HSEsol predicts that BaTe (Fm-3m) (on the lattice of EuTe) has a computed band-gap energy of 1.53 eV.

HSE06@PBE predicts that Hf2N2S (P63/mmc, No. 194) (-4.5% biaxial strain in (0001), no Poisson relaxation) has a computed band-gap energy of 1.92 eV.

DFT (PBEsol) predicts that WPdSi (Cm) has a computed band-gap energy of 0.00 eV.

PBE0@PBE predicts that RbLuAsI (R3m) has a computed band-gap energy of 3.41 eV.

PBE0@PBE predicts that ordered Cd0.25Hg0.75Br2 (P-42m, No. 111) (biaxial ε∥ = -2%, (001) plane) has a computed band-gap energy of 3.37 eV.

WC gives CdGe2I6 (P-3m1) a computed band-gap energy of 1.82 eV.

HSE06 hybrid DFT predicts that HfSn2GeO8 (Pm, No. 6) has a computed band-gap energy of 3.39 eV.

rSCAN predicts that YAlO3 (R-3c, No. 167) (biaxial ε∥ = +2%, (0001) plane) has a computed band-gap energy of 5.36 eV.

DFT (PBEsol) gives RuCo3Si4 (R3, No. 146) (+2% biaxial strain in (0001), no Poisson relaxation) a computed band-gap energy of 0.00 eV.

revPBE+D3(BJ) predicts that InGaSTe (Pmn21) (-1.5% uniaxial strain along [100]) (remark: doubtful) has a computed band-gap energy of 0.75 eV.

HSE06 hybrid DFT gives CuInC2O6 (R-3) a computed band-gap energy of 2.09 eV.

DFT (PBE) gives rutile HfO2 (remark: doubtful) a computed band-gap energy of 3.95 eV. Measurements on HfO2 (phase not stated) find a band gap of 6.0 eV.

WC gives B4N3P (P-6m2, No. 187) a computed band-gap energy of 0.28 eV.

LAK predicts that MoSSe (Cm) has a computed band-gap energy of 0.89 eV. In the lab, MoSSe (P3m1) shows a band gap of 1.96 eV (film, 1 layer, 13 K, scanning tunnelling spectroscopy).

DFT-LDA gives Pb2SrIrO6 (Fm-3m, No. 225) (12 GPa) a computed band-gap energy of 0.00 eV.

HSE06@PBE predicts that In2Ga3AlN6 (Cm, No. 8) (+2.4% biaxial strain in (100), no Poisson relaxation) has a computed band-gap energy of 1.80 eV.

GW (G0W0@PBE) predicts that ordered AlSe0.75S0.25 (P3m1, No. 156) has a computed band-gap energy of 2.10 eV.

HSE06@PBE predicts that GaAlN2 (C2/m) has a computed band-gap energy of 3.46 eV.

LDA (VWN) predicts that SrCa3F8 (Pm-3m) (+1% uniaxial strain along [111]) has a computed band-gap energy of 6.80 eV.

DFT (PBE) predicts that Sr3Mo2O9 (R-3c, No. 167) (6 GPa) has a computed band-gap energy of 2.69 eV.

GW (G0W0@PBE) predicts that rock-salt YN has a computed band-gap energy of 0.64 eV. In experiments on it, the band gap is 1.5 eV.

DFT (PBEsol) predicts that Ru4Co3Ni (P4/mmm) (on the lattice of Fe4Co3Ni) has a computed band-gap energy of 0.00 eV.

PBE0 predicts that GeSc2Se2Te2 (Imm2) has a computed band-gap energy of 1.75 eV.

r²SCAN+rVV10 gives ordered Cd0.5Hg0.5S0.5Se0.5 (Pmm2, No. 25) a computed band-gap energy of 0.29 eV.

PW91 gives WMoN2 (P-3m1) (+3% shear strain between [0001] and [1-100]) a computed band-gap energy of 0.00 eV.

PBE0@PBE predicts that rock-salt BaO (1 GPa) has a computed band-gap energy of 4.26 eV. Measurements on BaO (rocksalt, Fm-3m) at ambient pressure find a band gap of 4.0 eV.

GW (G0W0@PBEsol) predicts that Ga2AlSb3 (Imm2, No. 44) has a computed band-gap energy of 0.78 eV.

DFT-LDA gives LaScO3 (R-3c) a computed band-gap energy of 3.98 eV. When LaScO3 (Pnma) is measured, the band gap is 6.0 eV (onset of optical conductivity).

LAK gives TaNb2P3 (I4/mmm) (at 12 GPa) a computed band-gap energy of 0.00 eV.

WC predicts that PtCu5 (C2/m) (-0.5% uniaxial strain along [001]) has a computed band-gap energy of 0.00 eV.

DFT-LDA predicts that TiTaNbN3 (Imm2) (+2.4% biaxial strain in the (010) plane) has a computed band-gap energy of 0.00 eV.

PBE+D3(BJ) gives BiSbSeTe2 (Cm, No. 8) (remark: doubtful: the gap is so narrow that the bands may be crossed or inverted) a computed band-gap energy of 0.02 eV.